{"compound": "MoBr3", "space_group": "Pmmn", "method": "r²SCAN+rVV10", "atomic volume [Å³/atom]": 28.7, "lab value": "volume = 28.53 Å³/atom (diffraction)"}
{"compound": "LaPt2Al3", "space_group": "P6/mmm", "method": "GGA-PBE", "atomic volume [Å³/atom]": 18.8}